Calculated properties

Task: estimate the DFT (PBE) result for Cr<sub>2</sub>O<sub>2</sub>(BO<sub>3</sub>) (space group C2/c, #15).
Answer: incompressibility 204 GPa

Q: What does r²SCAN+rVV10 give for BaAgO2Br (space group Fmmm)?
A: The incompressibility is 50 GPa.

Task: estimate the DFT (PBE) result for TiNb<sub>3</sub> (space group Fm-3m, #225).
Answer: incompressibility 153 GPa

Q: What does DFT (r2SCAN) give for GdVB<sub>4</sub> (space group Cmmm, #65)?
A: The incompressibility is 208 GPa.

Q: What does DFT (PBE) give for Mn<sub>3</sub>Si (space group Pm-3n, #223) (no spin)?
A: The incompressibility is 259 GPa.

Task: estimate the DFT (r2SCAN) result for Cs<sub>2</sub>ScTa<sub>3</sub>O<sub>10</sub> (space group Cm, #8).
Answer: incompressibility 74 GPa

Task: estimate the r²SCAN+rVV10 result for ordered Sn<sub>1.8</sub>Si<sub>3.2</sub>O<sub>6</sub>S<sub>4</sub> (space group C2, #5).
Answer: incompressibility 33 GPa

Q: What does DFT (r2SCAN) give for LuCoTe (space group F-43m)?
A: The incompressibility is 113 GPa.

Task: estimate the DFT (PBE) result for La<sub>3</sub>Ti<sub>4</sub>O<sub>12</sub> (space group Amm2, #38).
Answer: incompressibility 171 GPa

Task: estimate the DFT (r2SCAN) result for W2FeNiB2 (space group Pmn21).
Answer: incompressibility 310 GPa

Q: What does DFT (PBE) give for LaNiZn<sub>2</sub> (space group Cmcm, #63)?
A: The incompressibility is 73 GPa.

Task: estimate the r²SCAN+rVV10 result for Cs<sub>3</sub>AuPb<sub>2</sub>Ge<sub>2</sub> (space group Pmmn, #59).
Answer: incompressibility 17 GPa

Q: What does DFT (PBE) give for NdMg<sub>7</sub> (space group P4/mmm, #123)?
A: The incompressibility is 37 GPa.

Task: estimate the r²SCAN+rVV10 result for TlMnF<sub>4</sub> (space group C2/c, #15).
Answer: incompressibility 41 GPa

Q: What does DFT (r2SCAN) give for YRuSi (space group P4/nmm, #129) (no spin)?
A: The incompressibility is 111 GPa.

Q: What does DFT (r2SCAN) give for SrNi<sub>4</sub>Ge<sub>3</sub> (space group P4/mmm, #123)?
A: The incompressibility is 101 GPa.

Q: What does DFT (r2SCAN) give for GdMgIn (space group P-62m)?
A: The incompressibility is 56 GPa.

Q: What does DFT (r2SCAN) give for Pd<sub>2</sub>Sb (space group P2<sub>1</sub>/m, #11) (no spin)?
A: The incompressibility is 129 GPa.

Task: estimate the DFT (PBE) result for Cu3Au-type MgPt<sub>3</sub>.
Answer: incompressibility 185 GPa

Task: estimate the DFT (r2SCAN) result for CrTaO<sub>4</sub> (space group P2/c, #13).
Answer: incompressibility 225 GPa
When CrTaO4 (alloy, P42/mnm) is measured, the bulk modulus is 181 GPa.

Q: What does DFT (PBE) give for LuTi<sub>2</sub>B<sub>2</sub>O (space group Cmmm, #65)?
A: The incompressibility is 188 GPa.

Q: What does DFT (PBE) give for L21 Cu<sub>2</sub>TiAl?
A: The incompressibility is 136 GPa.

Task: estimate the DFT (r2SCAN) result for HfNbTc2 (space group Fm-3m).
Answer: incompressibility 224 GPa

Q: What does DFT (r2SCAN) give for PtSbAs (space group P2<sub>1</sub>3, #198)?
A: The incompressibility is 133 GPa.